Calculated properties

rhombohedral sodium metaphosphate in R3m, no. 160 by rev-vdW-DF2 => hole effective mass mh* harmonically averaged over directions 2.215 m_0
tetragonal Cl12Cs4SnTi in P4/mmm, no. 123, pressure: 0.5 GPa by DFT (LDA) (remark: doubtful) => hole effective mass mh* harmonically averaged over directions 1.405 m_0
tetragonal Al2La3MnO9 in P4/mmm, no. 123 by PET-OMat-S (machine-learned potential) => volume per atom 11 Å3/atom
TiSn2S2Se4 in P3m1, +1% uniaxial strain along [11-20] by CHGNet 0.3.0+D3(BJ) (machine-learned potential) => volume per atom 22 Å3/atom
Ga2TeSe in P3m1 by PBE0@PBE => calculated band-gap energy 1.4 eV; vs experimental value: GaTe0.5Se0.5 (alloy, monoclinic, C2/m): band gap = 1.8 eV (nanostructure, photoluminescence)
hexagonal BO3PPb3 in P63/mmc, no. 194 by DFT-PBEsol => volume per atom 18 Å3/atom
dyscrasite (Ag3Sb) in Pmm2, no. 25 by DFT-r2SCAN => density of states within about 0.2 eV of the Fermi energy 0.288 states/eV per atom, average band velocity magnitude at EF 9.363 10⁵ m/s
rhombohedral Co7Mo4Nb2 in R3m, no. 160 by DFT-PBEsol => volume per atom 13 Å3/atom